First-principles data

With r2SCAN meta-GGA, we obtain for cubic Ca2 H6 Ru1 (Fm-3m) a ΔH_f of -0.71 eV/atom.
Calculations on CaCd4Zn2 (I4/mmm) with GGA-PBEsol yield an electronic density of states near the Fermi level (within about 0.2 eV) of 0.291 states/eV per atom.
Calculations on cubic Cd1 Hg3 S4 (P-43m) (in the MgHg3S4 lattice) with PET-MAD-S 1.6 (machine-learned potential) (remark: without LO-TO splitting) yield a highest Γ-point phonon frequency of 281 cm^-1.
With PBEsol+DMFT, we obtain for tetragonal Fe2 Mg1 Y3 (P4/mmm) a largest long-lived d-shell local moment in the paramagnetic state of 1.121 Bohr magnetons, a largest instantaneous d-shell moment m_inst of 2.002 Bohr magnetons and a quasiparticle mass enhancement of 1.966.
Calculations on orthorhombic Au2 S4 Si1 Zn1 (Pmn2_1) with PBEsol+D3 (remark: doubtful: this method may have relaxed the cell to another structure than the given one) yield a calculated band gap of 1.05 eV.
Calculations on tetragonal Co2 Ga1 Hf1 (P4/mmm) ((001)-plane biaxial strain: +3%) with LAK yield a net magnetization of 0.25 μ_B/atom. Experiment gives unstrained Co2 Ga1 Hf1 (Fm-3m) a saturation moment per atom of 0.15 μB.
With r2SCAN meta-GGA, we obtain for tetragonal Fe1 Zn1 Zr2 (P4/mmm) a K_0 of 108 GPa.
With PET-OMat-S (machine-learned potential), we obtain for orthorhombic Al1 Co1 Ir1 Ti1 (Pmmm) a cell volume per atom of 13.7 A^3/atom.
With r2SCAN meta-GGA, we obtain for orthorhombic Mo1 P3 Sn1 Ta3 (Amm2) a calculated band gap of 0.00 eV.
Calculations on Ga3AlN2As2 (R3m) (on the lattice of Ga3AlN2P2) with PET-OMat-S (machine-learned potential) yield a lowest zone-center optical phonon frequency (negative if imaginary) of 46.89 cm^-1.
With N12, we obtain for rhombohedral Al2 Ga1 O6 Sc1 (R3m) a mean electronic dielectric constant ε_∞ of 3.752, an orientationally averaged refractive index in the long-wavelength limit of 1.937 and a refractive index difference n_e − n_o of -0.071.
With GGA-PBEsol, we obtain for monoclinic Mg1 Pb1 Se2 Te2 Zn2 (Cm) a static dielectric constant κ of 23.8.
With HSE06 hybrid DFT, we obtain for tetragonal Cs2 Mg1 Pb1 Te4 (I-42m) a calculated band gap of 1.15 eV.
With PET-OMat-S (machine-learned potential), we obtain for tetragonal Al2 Sc1 Sn1 (P4/mmm) a ΔH_f of -0.34 eV/atom.
Calculations on monoclinic Cu2 Se3 Sn1 Te1 Zn1 (Cm) ((001)-plane biaxial strain: -1.2%) with TM yield an electronic density of states near the Fermi level (within about 0.2 eV) of 0.050 states/eV per atom.
With vdW-DF2, we obtain for Ba2ScAsO6 (Fm-3m) a ΔH_f of -2.88 eV/atom.
Calculations on orthorhombic In1 N4 Sc3 (Pmmm) ((010)-plane biaxial strain: +2.4%) with PET-OMat-S+D3(BJ) (machine-learned potential) yield an energy relative to the unstrained structure of 15.37 meV atom⁻¹ and a half-trace of the in-plane stress tensor (compression negative) of 8.313 GPa.
Calculations on BaMg4Pb2Si (P4/mmm) with LDA (VWN)+SOC yield a calculated band gap of 0.00 eV.
Calculations on hexagonal Hf2 N2 Se1 (P6_3/mmc) with rev-vdW-DF2 yield a cell volume per atom of 14.8 A^3/atom.
Calculations on orthorhombic Cd3 Hg1 S1 Se1 Te2 (Amm2) with GGA-PBEsol yield a transverse elastic wave velocity in the polycrystal of 1.490 km s⁻¹ and a Debye temperature from elastic wave velocities of 160.4 K.
Calculations on monoclinic Al1 Na1 Se2 (C2/c) ((001)-plane biaxial strain: -0.8%) with PET-OMat-S+D3(BJ) (machine-learned potential) (remark: doubtful: it relaxed to a cell whose proportions differ from the given one's by over 8%) yield a lowest zone-center optical phonon frequency (negative if imaginary) of 80.95 cm^-1.
Calculations on ε-Bi2O3 (Pccn) (-1.5% biaxial strain in the (100) plane) with MACE-MPA-0 (machine-learned potential) (remark: doubtful: it relaxed to a cell whose proportions differ from the given one's by over 8%) yield an energy relative to the unstrained structure of 1.618 meV atom⁻¹ and a half-trace of the in-plane stress tensor (compression negative) of -0.808 GPa.
Calculations on tetragonal Au3 Cu1 (I4/mmm) ((100)-plane biaxial strain: +2.4%) with r2SCAN+D4 yield a calculated band gap of 0.00 eV. In experiments on unstrained Au3 Cu1 (ordered L1_2, Pm-3m), the band gap is 0 eV (metallic, no gap).
Calculations on orthorhombic Hf1 Sn2 (Cmcm) with r2SCAN meta-GGA (remark: without LO-TO splitting) yield a highest Γ-point phonon frequency of 178 cm^-1.
Calculations on wurtzite AlP (P63mc) (-0.8% biaxial strain in the (0001) plane) with HSE06 hybrid DFT yield a calculated band gap of 2.72 eV. In experiments on unstrained AlP (zincblende, F-43m), the band gap is 2.52 eV (300 K, indirect).
Calculations on monoclinic Pt1 S2 Se1 Sn1 (C2/m) with optB88-vdW yield a cell volume per atom of 25.5 A^3/atom.
Calculations on hexagonal cadmium telluride with r2SCAN meta-GGA yield a cell volume per atom of 35.3 A^3/atom. When CdTe (F-43m) is measured, the volume is 34.01 Å³/atom (diffraction).
With PET-MAD-S 1.6 (machine-learned potential), we obtain for tetragonal S2 Se1 Te1 Zn4 (I-42m) a cell volume per atom of 22.5 A^3/atom.
Calculations on rock-salt magnesium selenide (Fm-3m) ((001)-plane biaxial strain: -2%) with WC yield an energy relative to the unstrained structure of 7.955 meV atom⁻¹ and a half-trace of the in-plane stress tensor (compression negative) of -3.243 GPa.
With GGA-PBEsol, we obtain for rhombohedral Ca1 Mn3 O6 (R3) a directionally averaged hole effective mass (harmonic mean) of 2.546 mₑ, a modulus of rigidity (Hill average) of 67.64 GPa, a Young's modulus (Voigt–Reuss–Hill average) of 175.8 GPa, an elastic modulus C11 of 291.1 GPa, an elastic modulus C12 of 143.9 GPa and an elastic modulus C13 of 84.91 GPa.
With GGA-PBEsol, we obtain for orthorhombic F3 Li2 Na1 (Immm) a modulus of rigidity (Hill average) of 27.89 GPa, a Young's modulus (Voigt–Reuss–Hill average) of 71.61 GPa, a Poisson's ratio from the Hill-averaged bulk and shear moduli of 0.284, a polycrystalline longitudinal sound velocity of 5.950 km s⁻¹ and a transverse elastic wave velocity in the polycrystal of 3.268 km s⁻¹.
Calculations on rhombohedral Ag2 As3 Cu1 Sr3 (R32) ((10-10)-plane biaxial strain: -1%) with PET-OMAD-S (machine-learned potential) yield a lowest zone-center optical phonon frequency (negative if imaginary) of 61.08 cm^-1.